Task: estimate the r2SCAN+D3(BJ) result for a Vac_S⁰ center (site 1 of 3) in ordered TiS₁.₅Se₀.₅ in P3m1, no. 156 (24-atom simulation cell) (remark: doubtful).
Answer: mean density of states in a window of roughly ±0.4 eV centred on EF 0.423 states/eV per atom

Task: estimate the DFT-PBEsol result for a (100)-cut slab of TaW (thickness of about 10 Å, with substitution of the outermost Ta by Mo).
Answer: mean NN distance 2.677 Å, geometric thickness (center to center of the outermost atoms) 7.611 Å and substituent–host NN distance in the slab 2.636 Å

Task: estimate the DFT-PBEsol result for a Vac_In⁰ center (site 1 of 2) in defect chalcopyrite ZnIn₂Se₄ (35-atom simulation cell).
Answer: total magnetization of the cell 1 μB and largest local spin magnetic moment μ_spin 0.184 μB

Task: estimate the DFT (LDA) result for a 2D slab of MgGeSi₂O₆ in R3, no. 146 (thickness of 2 layers).
Answer: calculated direct band gap 2.585 eV

Q: What does DFT-PBEsol give for the (112̄0) Hf₂ZrCN surface in R3m, no. 160 (6.5 Å thick)?
A: The mean density of states in a window of roughly ±0.2 eV centred on EF is 0.809 states/eV per atom.

Q: What does DFT-PBEsol give for a 2D slab of WZrSe₄?
A: The mean density of states in a window of roughly ±0.4 eV centred on EF is 0.532 states/eV per atom and the mean 2D Young's modulus is 76.28 N/m.

Task: estimate the DFT-PBEsol result for the (010) Ta₃Mo₂ surface in Fmmm, no. 69 (9.2 Å thick).
Answer: WF 4.79 eV

Q: What does DFT-HSE06 give for the (010) surface of YCN in C2/m (9.3 Å film)?
A: The electron affinity (EA) is 2.14 eV.

Task: estimate the revPBE+D3(BJ) result for a Si_Ga center (site 1 of 2) in In₃Ga₂AlP₆ in P3m1, no. 156 (1 of 6 replaced) (remark: doubtful: it includes the strain energy of another functional's geometry).
Answer: substitutional energy 1.32 eV

Q: What does PBE+D3(BJ) give for 3R-MoSSe?
A: The mean atomic volume is 18.3 Å³/atom.

Task: estimate the DFT-r2SCAN result for an In_Cd center in CdSnF₆ in R3̄, no. 148 (1 of 4 replaced).
Answer: c-axis length 15.00 Å and average bond length at the dopant site (6 nearest neighbors) 2.143 Å

Q: What does MACE-MPA-0 (machine-learned potential) give for Ru₃RhCo₂Al₆ in P2/m, no. 10 (remark: without LO-TO splitting)?
A: The ω_max(Γ) is 367 cm⁻¹.

Q: What does optB88-vdW give for ordered Ta₀.₂₅Nb₀.₇₅Cr₂ in P3m1, no. 156 (remark: doubtful: it includes the strain energy of another functional's geometry)?
A: The TaCr₂–NbCr₂ mixing energy (P63/mmc endmembers as reference) is -0.143 meV per atom.

Q: What does PBE+D3(BJ) give for HfZrNbS₆ in Cm, no. 8 (remark: doubtful)?
A: The mean density of states in a window of roughly ±0.4 eV centred on EF is 0.316 states/eV per atom.

Task: estimate the AM05 result for In₃P₂Sb in Imm2, no. 44 (remark: doubtful: it includes the strain energy of another functional's geometry).
Answer: formation enthalpy -0.15 eV per atom

Q: What does HSE06@PBE give for spinel CdGa2O4 in Fd-3m?
A: The calculated bandgap is 3.05 eV.
When it is measured, the band gap is 3.5 eV (powder, diffuse reflectance).